Simulation summary

RPBE predicts that Cr2VO6(001) surface (space group P42/mnm, tetragonal) (17.1-Å-thick slab) has a maximum atom-resolved spin moment of 2.288 μ_B.
vdW-DF2 gives a 2D form of CrI3 (chromium triiodide) a maximum atom-resolved spin moment of 2.956 μ_B.
hybrid DFT (HSE06) gives dwornikite (H2NiSO5) a maximum atom-resolved spin moment of 1.770 μ_B.
DFT (PBEsol) predicts that a neutral vacant Al site (site 2 of 2) in AlGa2N3 (space group P3m1, trigonal) (supercell size: 48 atoms) has a maximum atom-resolved spin moment of 0.442 μ_B.
rSCAN predicts that AgNi (space group P4/mmm, tetragonal) has a maximum atom-resolved spin moment of 0.369 μ_B.
DFT (PBEsol) predicts that a neutral vacant Fe site in SbFeO3 (space group R3c, rhombohedral) (supercell size: 30 atoms) has a maximum atom-resolved spin moment of 3.730 μ_B.
DFT (PBEsol) predicts that a thin film exposing the (010) face of MnCrAs2 (~12 Å thick, indexed on the ordered crystal's axes, outermost Cr replaced by V) (remark: doubtful) has a maximum atom-resolved spin moment of 1.814 μ_B.
Measurements on NiPS3 (C2/m) find an ordered moment of 1.05 μB (for Ni, by neutron diffraction). r2SCAN+rVV10 predicts that NiPS3 (nickel phosphorus trisulfide) (space group C2/m, monoclinic) (remark: not the ground state) has a maximum atom-resolved spin moment of 1.364 μ_B.
DFT (PBEsol) gives Mn2SiS4 olivine (remark: not the ground state) a maximum atom-resolved spin moment of 4.324 μ_B.
DFT (PBE) gives C1b PtMnSb(110) surface (6.6-Å-thick slab) a maximum atom-resolved spin moment of 3.966 μ_B.
DFT (r2SCAN) predicts that substitutional As on the O site in LaOH (space group P4/nmm, tetragonal) (1/8 substitution) has a maximum atom-resolved spin moment of 0.312 μ_B.
WC gives the (100) surface of CrTaO4 (space group Pmn21) (6.1 Å film) a maximum atom-resolved spin moment of 2.924 μ_B.
DFT (PBEsol) predicts that epsilon-iron monosilicide(001) surface (space group P213, cubic) (11.1-Å-thick slab) has a maximum atom-resolved spin moment of 1.551 μ_B.
DFT (PBE) predicts that Sb substituting for Ge (site 1 of 2) in Ge3Si3N8 (space group C2) (1 in 6) has a maximum atom-resolved spin moment of 0.171 μ_B.
HSE03 gives a neutral vacant Mg site (4-fold site) in Mg2AsI (space group P3m1, trigonal) (biaxially strained by -0.75% in the (0001) plane (ordered-cell indices), supercell of 36 atoms) a maximum atom-resolved spin moment of 0.429 μ_B.
WC gives substitutional Bi on the Se site (site 3 of 5) in a sheet of Sn3SSe5 (1/15 substitution) a maximum atom-resolved spin moment of 0.111 μ_B.